DFT results

## wurtzite GaSb in #186
PBE results
atomic volume: 30 Å³ per atom

## KLaHfSnO₆ in #216
PBEsol results
atomic volume: 13 Å³ per atom

## ZnSiN₂ in #160
PBE+D3(BJ) results
atomic volume: 11 Å³ per atom

## α-B in R-3m
PET-MAD-S 1.6 (machine-learned potential) results
atomic volume: 7 Å³ per atom
observed: volume 7.32 Å³/atom (diffraction)

## CaCo₂As₂ in #139
r2SCAN results
atomic volume: 16 Å³ per atom

## CoPt₂Ni in #65, -0.75% isotropic strain within the (100) plane
PBEsol results
remark: not the ground state
atomic volume: 13 Å³ per atom

## RbK₂V₃O₈ in #164
PBE+U results
atomic volume: 16 Å³ per atom

## zinc-blende Si₀.₅Ge₀.₅
rSCAN results
atomic volume: 21 Å³ per atom

## HfSiO4 in F-43m
r2SCAN results
atomic volume: 23 Å³ per atom
observed: HfSiO4 (I41/amd): volume 10.73 Å³/atom (diffraction)

## TlAg2PS4 in I-42m
PBE results
atomic volume: 23 Å³ per atom

## ordered Hf₀.₅Zr₀.₅O₂ in #47
PBEsol results
atomic volume: 13 Å³ per atom

## InScSe2 in I4/mcm
LDA results
atomic volume: 25 Å³ per atom

## La3TiO6 in P-62m
WC results
atomic volume: 20 Å³ per atom

## AlBNSb in R3m
PBEsol results
atomic volume: 14 Å³ per atom

## CdHg₅S₃Te₃ in #156
Stillinger-Weber (force field) results
atomic volume: 29 Å³ per atom

## BAlP2 in P-4m2
PBEsol results
atomic volume: 16 Å³ per atom